DFT results

| Formula | Symmetry | Case | Method | Result | experiment |
|---|---|---|---|---|---|
| Bi2YO4Cl | #123 | - | GGA-PBE | unit cell dimension a 3.895 Å; c-axis lattice parameter 9.084 Å; volumetric mass density 7.304 g/cm³; mean NN distance 2.414 Å | a = 3.85, c = 8.884 Å (synchrotron powder XRD) |
| Na4Br3Cl | #221 | under biaxial strain of -1% in the (001) plane | MACE-MPA-0 (machine-learned potential) | elastic strain energy 0.792 meV atom⁻¹; average in-plane stress (σ_xx + σ_yy)/2 (tensile > 0) -0.493 GPa | - |